DFT results

According to r2SCAN, Ba$_3$WInP$_4$ (P2$_1$/c) has a calculated electronic band gap of 0.17 eV.
At the PBEsol level, Ni2Pd6Te (Cmmm) shows a calculated electronic band gap of 0.00 eV.
At the HSE06 level, PbBi2MgO8 (Imm2) shows a calculated electronic band gap of 0.54 eV.
According to HSE06, wurtzite beryllium telluride (P6$_3$mc) has a calculated electronic band gap of 2.92 eV. Experimentally, BeTe (zincblende, F-43m) has a band gap of 2.7 eV.
According to r²SCAN+rVV10, Ga$_2$HfTe$_5$ (Cmcm) (spin-restricted) has a calculated electronic band gap of 0.00 eV.
According to r²SCAN+rVV10, InAlBi2 (P4/nmm) has a calculated electronic band gap of 0.00 eV.
According to DD-r²SCANH with spin-orbit coupling, ZnAl2Se4 (I41/a) has a calculated electronic band gap of 4.84 eV. Measurements on ZnAl2Se4 (I-4) find a band gap of 3.52 eV (13 K, optical energy gap).
According to HSE06, Al$_2$VO$_4$ (Imma) has a calculated electronic band gap of 2.48 eV.
According to DD-RSH-CAM, Al3B7O12N2 (P3m1) has a calculated electronic band gap of 11.12 eV.
At the HSE06 level, Ag$_2$Ti(BF$_4$)F$_7$ (P$\bar{4}$) shows a calculated electronic band gap of 2.63 eV.
According to HSE06, BaFe2O4 (P63) has a calculated electronic band gap of 4.61 eV.
At the r²SCAN+rVV10 level, AgSiTe$_2$ (P4$_3$2$_1$2) shows a calculated electronic band gap of 1.50 eV.